1. monoclinic PtAu2 (C2/m, no. 12), +1.2% uniaxial strain along [100]: DFT (PBEsol) mean atomic volume 16 Å³ per atom
2. Cu3Au-type Pt3Pb: HISS mean atomic volume 17 Å³ per atom; vs experiment: volume 16.71 Å³/atom (diffraction)
3. tetragonal CuHg2InSe4 (I-4, no. 82), -0.5% biaxial strain in the (001) plane: HSE06 hybrid DFT mean atomic volume 27 Å³ per atom
4. CrB-type YGe (Cmcm, no. 63), -1.6% biaxial strain in the (001) plane: DFT-LDA mean atomic volume 21 Å³ per atom
5. HfZrSi (Ima2): optB88-vdW mean atomic volume 19 Å³ per atom
6. trigonal BaPtWO6 (P312, no. 149): PET-OMat-S (machine-learned potential) mean atomic volume 16 Å³ per atom
7. tetragonal LaCu2BiO2Te2 (P4mm, no. 99): DFT-LDA mean atomic volume 19 Å³ per atom
8. Mg2Cd2STe3 (Pmm2): MACE-MPA-0 (machine-learned potential) mean atomic volume 33 Å³ per atom
9. orthorhombic GeAsSe (Pnna, no. 52), +1.5% biaxial strain in the (001) plane: rVV10 mean atomic volume 27 Å³ per atom; vs experiment: unstrained GeAsSe (Pnna): volume 24.94 Å³/atom (diffraction)
10. NaBa4CuC2O10 (I-42m), at 3 GPa: r²SCAN+D3(BJ)+SOC mean atomic volume 14 Å³ per atom
11. rhombohedral SrBi2In2O7 (R32, no. 155): r2SCAN meta-GGA mean atomic volume 19 Å³ per atom
12. tetragonal Ba5Sb2OSe (P4/mmm, no. 123): MACE-MPA-0 (machine-learned potential) mean atomic volume 38 Å³ per atom
13. Ge4Sn (R3m): GFN1-xTB (tight binding) mean atomic volume 26 Å³ per atom
14. cubic KSrP (F-43m, no. 216): r2SCAN meta-GGA mean atomic volume 34 Å³ per atom
15. monoclinic Ir4Cd4AlB (C2/m, no. 12): DFT (PBEsol) mean atomic volume 16 Å³ per atom
16. 4H-zinc sulfide (P63mc, no. 186), -0.5% uniaxial strain along [0001]: r2SCAN meta-GGA mean atomic volume 20 Å³ per atom; vs experiment: unstrained ZnS (4-layer polytype, P63mc): volume 19.81 Å³/atom (diffraction)
17. Ir2PdSi2 (P4/mbm): GAM mean atomic volume 13 Å³ per atom
18. tetragonal MoNbAl2 (P4/mmm, no. 123): DFT-LDA mean atomic volume 15 Å³ per atom
19. Ti4Bi2Sb5As (Amm2), +1.2% biaxial strain in the (010) plane: r²SCAN+D3(BJ)-ATM mean atomic volume 22 Å³ per atom
20. orthorhombic In2Ga2AlP5 (Imm2, no. 44): DFT (PBEsol) mean atomic volume 22 Å³ per atom
21. γ-Ca2SiO4 (Pnma): rigid-ion Morse (force field) mean atomic volume 14 Å³ per atom; vs experiment: volume 13.72 Å³/atom (diffraction)
22. trigonal SrCaAu2P2 (P-3m1, no. 164): DFT (PBEsol) mean atomic volume 21 Å³ per atom
23. hexagonal Cu3Sn (P63/mmc, no. 194), +3% biaxial strain in the (11-20) plane: HSE06 hybrid DFT mean atomic volume 15 Å³ per atom; vs experiment: unstrained Cu3Sn (Cmcm): volume 14.28 Å³/atom (293 K, diffraction)
24. rhombohedral WAl5 (R32, no. 155), +1.2% uniaxial strain along [1-100]: OFR2 mean atomic volume 15 Å³ per atom
25. ZnTiF6 (R-3): PET-OMat-S (machine-learned potential) mean atomic volume 14 Å³ per atom
26. Ca2Cu2AsSb (P-6m2), -2.4% biaxial strain in the (10-10) plane: MACE-MPA-0 (machine-learned potential) mean atomic volume 21 Å³ per atom
27. Rb2CP2 (C2/m): DFT (PBEsol) mean atomic volume 32 Å³ per atom
28. trigonal Co2Ga3 (P-3m1, no. 164): HSE06 hybrid DFT mean atomic volume 13 Å³ per atom
29. half-Heusler HfRhAs: r2SCAN meta-GGA mean atomic volume 18 Å³ per atom
30. NaLiCa2AsP (Pm): r2SCAN meta-GGA mean atomic volume 25 Å³ per atom
31. NaLiH4O2BrI (Pm): r²SCAN+D3(BJ)-ATM mean atomic volume 15 Å³ per atom
32. monoclinic Au4SnSiBi4 (Pm, no. 6): HSE06 hybrid DFT mean atomic volume 26 Å³ per atom